Q: What does HISS give for RaSiO3 (P-1, triclinic)?
A: The calculated HISS band gap is 6.20 eV and the calculated HISS minimum direct gap minus fundamental gap is 0.03 eV.

Task: estimate the HISS result for cadmium diphosphide (CdP2) (I4_122, tetragonal).
Answer: calculated HISS band gap 1.73 eV and calculated HISS minimum direct gap minus fundamental gap 0.76 eV
In experiments on CdP2 (P43212), the band gap is 2.02 eV (single crystal, 293 K).

Task: estimate the HISS result for tin monophosphide (SnP) (Pnnm, orthorhombic).
Answer: calculated HISS band gap 0.00 eV

Task: estimate the HISS result for Cd8SbAsP2I4 (P1, triclinic).
Answer: calculated HISS band gap 2.02 eV and calculated HISS minimum direct gap minus fundamental gap 0.00 eV

Q: What does HISS give for ZnBeSi2N4 (I-4, tetragonal)?
A: The calculated HISS band gap is 5.54 eV and the calculated HISS minimum direct gap minus fundamental gap is 0.16 eV.

Task: estimate the HISS result for Cu2CdSiSe4 (I-42m, tetragonal).
Answer: calculated HISS band gap 1.97 eV and calculated HISS minimum direct gap minus fundamental gap 0.00 eV

Q: What does HISS give for chalcopyrite CuBS2?
A: The calculated HISS band gap is 3.23 eV and the calculated HISS minimum direct gap minus fundamental gap is 0.00 eV.
Experimentally, CuBS2 (I-42d) has a band gap of 3.61 eV (powder, UV-Vis diffuse reflectance).

Q: What does HISS give for SiSeS (I212121)?
A: The calculated HISS band gap is 3.97 eV and the calculated HISS minimum direct gap minus fundamental gap is 0.00 eV.

Q: What does HISS give for ZnSi4C3N2 (I-4m2)?
A: The calculated HISS band gap is 3.30 eV and the calculated HISS minimum direct gap minus fundamental gap is 0.07 eV.

Task: estimate the HISS result for As2TeS2 (Pnn2, orthorhombic).
Answer: calculated HISS band gap 2.13 eV and calculated HISS minimum direct gap minus fundamental gap 0.00 eV

Q: What does HISS give for GaSi2PO2N4 (P1)?
A: The calculated HISS band gap is 7.07 eV and the calculated HISS minimum direct gap minus fundamental gap is 0.14 eV.

Q: What does HISS give for Cd2Si3Se8 (P-4, tetragonal)?
A: The calculated HISS band gap is 3.24 eV and the calculated HISS minimum direct gap minus fundamental gap is 0.00 eV.